Calculated properties

Crystal & Symmetry & System & Method & Remark & Result & observed \\
\hline
trigonal Al$_5$InAs$_3$P$_3$ & P3m1, no. 156 & -1% (0001) biaxial strain & PET-OMAD-S (machine-learned potential) & - & volume 22.1 Å³/atom & - \\
BaMg & Imma & - & PET-OMat-S (machine-learned potential) & - & volume 40.3 Å³/atom & - \\
orthorhombic ZnCd$_2$S$_3$ & Cmc2$_1$, no. 36 & - & DD-RSH-CAM & - & calculated smallest direct gap 3.146 eV & - \\
rhombohedral Li$_2$Cd$_2$PBi & R3m, no. 160 & - & PBEsol+D3 & doubtful: it includes the strain energy of another functional's geometry & energy of formation -0.33 eV/atom & - \\
rhombohedral ReB$_2$ & R-3m, no. 166 & +1.6% (10-10) biaxial strain & rev-vdW-DF2 & - & volume 9.1 Å³/atom & unstrained ReB2 (P63/mmc): volume 9.08 Å³/atom (diffraction) \\
tetragonal GaCaSr$_2$N$_3$ & P4/mmm, no. 123 & - & r2SCAN meta-GGA & - & density 4.215 g/cm³; mean distance to the nearest neighbour 2.161 Å; lattice constant a 3.752 Å; lattice constant c 9.150 Å; mean distance from the Ga site to its 2 nearest neighbours 1.763 Å & - \\
Zr2PdSi2 & Immm & - & r²SCAN+SOC & - & volume 17.0 Å³/atom & - \\
SrAcGaO4 & I4mm & - & r2SCAN meta-GGA & doubtful & hole mass (harmonic mean over directions) 1.948 m_e & - \\
cubic Au$_4$AgZr & F-43m, no. 216 & lattice parameters set to ZrAgCu$_4$ values & DFT (PBEsol) & without LO-TO splitting & top optical phonon 448 cm-1 & - \\
orthorhombic TiGeSi & Cmmm, no. 65 & - & DFT (PBEsol) & - & calculated band gap 0.00 eV & - \\
tetragonal Ga$_5$In$_3$Sb$_8$ & I-4m2, no. 119 & - & HSE06 hybrid DFT & - & calculated band gap 0.37 eV & - \\
InAl4N5 & R-3m & at 8 GPa & PET-MAD-S 1.6+D3(BJ) (machine-learned potential) & - & volume 8.7 Å³/atom & - \\